compound, space group, case, functional, remark, result, measured
hexagonal Mn₄AuC₂As, P6̄m2, "Ti_Mn defect (site 1 of 2), on 1 of 16 sublattice sites", DFT (PBEsol), -, density of states within about 0.4 eV of the Fermi level 0.573 states/eV per atom; spin polarisation near the Fermi level -17.38 %; net spin moment of the cell 30.32 μB; largest spin moment on one atom 2.178 μB, -
tetragonal SrMg₂Ag₄ intermetallic, I4/mmm, "(100) facet, film 10.7 angstroms in thickness", HISS, doubtful, density of states within about 0.2 eV of the Fermi level 0.393 states/eV per atom, -
tetragonal GaAl₂N₃ (gallium aluminum nitride), I4̄m2, -, DFT (PBEsol), -, theoretical smallest direct gap 3.141 eV, "GaAl2N3 (alloy, P63mc): band gap 4.87 eV (film, optical transmittance and reflectance)"
MnP-type palladium monogermanide, -, "(110) facet, film 4.5 angstroms in thickness", r2SCAN meta-GGA, -, surface energy 1.2 J/m², -
tetragonal ScRuNiSi₂ (scandium ruthenium nickel silicide), I4̄m2, "(100) facet, film 9.6 angstroms in thickness", HSE12s, -, theoretical band gap 0.0 eV, -
monoclinic Mo₂P₃As, Cm, "neutral V_As defect, 36-atom supercell, referenced to the pure elements", DFT (PBEsol), -, formation energy 2.9 eV, -
monoclinic Sn₃Ge₅Se₅Te₃, Pm, "neutral V_Sn defect (next to 3 Se), 32-atom simulation cell", rVV10, -, mean outward shift of the defect site's first shell of neighbours -0.090 Å; largest shift of a host atom 0.294 Å, -
Pt4SnGe3Se4, P1, -, HSE06 hybrid DFT, -, mean distance from Ge to its 4 nearest neighbours 2.487 Å, -
orthorhombic CrMoAs₂ (chromium molybdenum arsenide), Pmc2₁, -, PBEsol+DMFT, -, largest lasting moment of a d shell in the paramagnet 1.055 μB; largest instantaneous moment of a d shell 2.255 μB; mass enhancement of the quasiparticles 1.736, -
Zr3TiVN5, Imm2, -, DFT (PBEsol), not the ground state, density of states within about 0.2 eV of the Fermi level 0.495 states/eV per atom; spin polarisation near the Fermi level 19.97 %; largest spin moment on one atom 0.971 μB, -
tetragonal KRbZrCl₄Br₂, I4̄, -, HSE06 hybrid DFT, -, density 2.914 g/cm³; mean distance to the nearest neighbour 2.704 Å; lattice constant a 7.369 Å; lattice constant c 10.86 Å; mean distance from Rb to its 12 nearest neighbours 3.762 Å; mean distance from K to its 12 nearest neighbours 3.756 Å, -
monoclinic SrSb₂ (strontium antimonide), P2₁/m, "(010) facet, film 8.7 angstroms in thickness", PET-MAD-S 1.6 (machine-learned potential), -, surface energy 0.5 J/m², -
RbSr2TaO5, Immm, "(010) surface, 9.4 Å film", r2SCAN meta-GGA, -, ionization energy 5.0 eV, -
Ca2LaBiO6, R-3, -, MACE-MPA-0 (machine-learned potential), -, formation energy -2.5 eV per atom, -
tetragonal La₅Ag₂Zn intermetallic, I4/mcm, "neutral V_Ag defect, 32-atom supercell, referenced to the pure elements", r2SCAN+SOC, -, formation energy 1.1 eV, -
orthorhombic Mg₂Y₂Cu intermetallic, Ibam, "(010) facet, film 13.5 angstroms in thickness", SevenNet-0 (machine-learned potential), -, surface energy 0.5 J/m², -